First-principles data

HSE06 hybrid DFT gives Mg2PdAl (space group P4/mmm) (ε = -3.6% along [100], all other strain components zero) a DOS near EF (about ±0.2 eV) of 0.268 states/eV per atom and an average vF of 11.29 10⁵ m/s.
HSE12s+SOC gives Ba2ZnGa (space group Imm2) (remark: doubtful) a DOS near EF (about ±0.2 eV) of 0.669 states/eV per atom.
PBEsol+SOC predicts that FeCo2Sn (space group P4/mmm) (+0.8% equibiaxial strain in (001)) has a DOS near EF (about ±0.2 eV) of 0.894 states/eV per atom, a largest single-site spin moment (m_max) of 2.804 μB and a maximum magnitude of the site-projected orbital moment of 0.078 μB.
r2SCAN+rVV10 gives V7Rh (space group I4/mmm) a DOS near EF (about ±0.2 eV) of 0.863 states/eV per atom.
HSE06 hybrid DFT predicts that MoGeO2 (space group P3m1) (fixed MoSnO2 cell) has a DOS near EF (about ±0.2 eV) of 0.348 states/eV per atom and an average vF of 6.548 10⁵ m/s.
DFT (PBEsol) predicts that Zr4Ni (space group Fmmm) (fixed Nb4Ni cell) has a DOS near EF (about ±0.2 eV) of 1.122 states/eV per atom.
HSE06 hybrid DFT gives WMoPAs3 (space group Cm) a DOS near EF (about ±0.2 eV) of 0.153 states/eV per atom.
r2SCAN meta-GGA gives MoNiCuAl (space group P4mm) (-2% equibiaxial strain in (100)) a DOS near EF (about ±0.2 eV) of 0.485 states/eV per atom and an average vF of 4.775 10⁵ m/s.
rSCAN gives Co3Ge2Te2 (space group R-3m) a DOS near EF (about ±0.2 eV) of 0.571 states/eV per atom, a near-EF spin polarization of -41.41 % and a largest single-site spin moment (m_max) of 1.442 μB.
HSEsol gives Ag8Cu (space group P-3m1) a DOS near EF (about ±0.2 eV) of 0.229 states/eV per atom.
r2SCAN meta-GGA gives ScCdIn2 (space group P4/mmm) a DOS near EF (about ±0.2 eV) of 0.336 states/eV per atom and an average vF of 7.941 10⁵ m/s.
MS1 gives Ni2SnSb (space group P-6m2) (+0.75% biaxial strain in the (11-20) plane) a DOS near EF (about ±0.2 eV) of 0.473 states/eV per atom, an average vF of 6.837 10⁵ m/s, a ΔE vs. the undeformed cell of 1.133 meV per atom and an average in-plane stress (tensile positive) of 1.413 GPa.
r2SCAN meta-GGA gives Hf3AlP (space group Cmcm) a DOS near EF (about ±0.2 eV) of 0.624 states/eV per atom, a modulus of rigidity (Hill average) of 59.03 GPa, a Young's modulus (Voigt–Reuss–Hill average) of 153.3 GPa, a Voigt-Reuss-Hill Poisson ratio ν_VRH of 0.298, a longitudinal wave speed cL in a polycrystal of 4.534 km s⁻¹ and an isotropic aggregate VS of 2.430 km s⁻¹.
HISS predicts that YTaGa (space group P4/nmm) has a DOS near EF (about ±0.2 eV) of 0.315 states/eV per atom.
HSE06 hybrid DFT predicts that TiCdMg2 (space group P4/mmm) has a DOS near EF (about ±0.2 eV) of 0.572 states/eV per atom and an average vF of 4.693 10⁵ m/s.
MS-PBEl predicts that gamma′-Co4N (ε = +2% along [001], all other strain components zero) has a DOS near EF (about ±0.2 eV) of 0.934 states/eV per atom, a near-EF spin polarization of -75.75 % and a largest single-site spin moment (m_max) of 2.045 μB. As measured, Co4N (Pm-3m) has an ordered moment of 1.43 μB (film, for Co, 300 K, XMCD).